CsIrSe2 in P-3m1; RS-DDH; computed band gap 1.83 eV
Li2ThSnSe4 in P2/m; GGA-PBEsol; computed band gap 0.68 eV
Zr3CN2 in P-62m, No. 189; HISS; computed band gap 0.00 eV
HgTe (mercury telluride) in F-43m, No. 216; MN15; computed band gap 0.91 eV [experiment: band gap 0 eV (a semimetal, at an unstated temperature)]
CsRbThPbS4 in P2/m, No. 10; DD-r²SCANH; computed band gap 3.24 eV
O1-nickel dioxide in P-3m1, No. 164, +1.6% [1-100] uniaxial strain, lateral dimensions fixed; HSE06+D3; computed band gap 2.55 eV
TaPd3 in I4/mmm, No. 139, at the lattice parameters of TaNi3; HSE06; computed band gap 0.00 eV
CdSiN2 in I-42d, No. 122, -2.25% equibiaxial strain in (001), other strain components zero; vdW-DF2; computed band gap 1.71 eV
NbMo2RuN4 in P3m1, No. 156; GGA-PBEsol; computed band gap 0.00 eV
MgCu2Ga in C2/m, No. 12; HSE06; computed band gap 0.00 eV
MgScAg4 in F-43m; r²SCAN+D3(BJ)-ATM+SOC; computed band gap 0.00 eV
cubic pyrochlore calcium pyrotantalate, at 7.5 GPa; WC+SOC; computed band gap 2.31 eV
Nb2VMn in Fm-3m, No. 225; HSEsol; computed band gap 0.00 eV
NbTi2RuN4 in P3m1, No. 156; HSE06; computed band gap 0.00 eV
CsScS2 in P63/mmc, No. 194; HSE06; computed band gap 2.69 eV
Hf2GaN in P63/mmc, No. 194, ε_[1-100] = +0.5%, uniaxial; HISS; computed band gap 0.00 eV
cubic boron nitride, ε_[001] = +1.2%, uniaxial; non-SCC DFTB (tight binding); computed band gap 8.78 eV [experiment: unstrained BN (zincblende, F-43m): band gap 6.17 eV]
Ba3SrHf2Se4S4 in P1, No. 1; ωB97X; computed band gap 8.06 eV
Fr2NaGaCl5F in I4mm, No. 107, under +5.4% shear between [110] and [001]; TASK; computed band gap 4.89 eV
TiZrNb2Si2 in I4mm, No. 107; HSE06; computed band gap 0.00 eV
TaZnBi in I4/mmm, No. 139; mBEEF; computed band gap 0.00 eV
Ga4SnAs2Se in I-42m, No. 121; M08-HX; computed band gap 3.22 eV
Ba2LaRuO6 in R-3, No. 148, biaxial ε∥ = +1.5%, (0001) plane; r²SCAN+SOC (remark: not the ground state); computed band gap 0.96 eV
Mg3Au4Al in P4/mmm, No. 123; BLYP; computed band gap 0.00 eV
B2NP in P-4m2, No. 115, at 2 GPa; GGA-PBEsol; computed band gap 0.28 eV
Al2Se3 (aluminum selenide) in Cc, No. 9, biaxial ε∥ = +1%, (001) plane; HSE06; computed band gap 2.89 eV [experiment: unstrained Al2Se3 (α, monoclinic, Cc): band gap 3.1 eV]
IrRh2Pt in I4/mmm, No. 139; r²SCAN+SOC; computed band gap 0.00 eV
BeAg2GeS4 in I-4, No. 82, under +1.12% shear between [110] and [001]; HSE06; computed band gap 2.70 eV
TeS2 (tellurium disulfide) in C2, No. 5; HSE06; computed band gap 1.88 eV
Lu2SiO5 (LSO) in I41/amd, No. 141, at the lattice parameters of Sc2SiO5; HSE06; computed band gap 4.84 eV [experiment: unstrained Lu2SiO5 (C2/c): optical gap 6.6 eV (8 K)]
InTe (indium monotelluride) in Pnnm, No. 58; HSE06; computed band gap 0.00 eV [experiment: InTe (tetragonal TlSe-type, I4/mcm): band gap 0.4 eV (77 K, scanning tunnelling spectroscopy)]
InN (indium nitride); PBEsol+D3(BJ); computed band gap 0.00 eV [experiment: band gap 0.7 eV (300 K, direct)]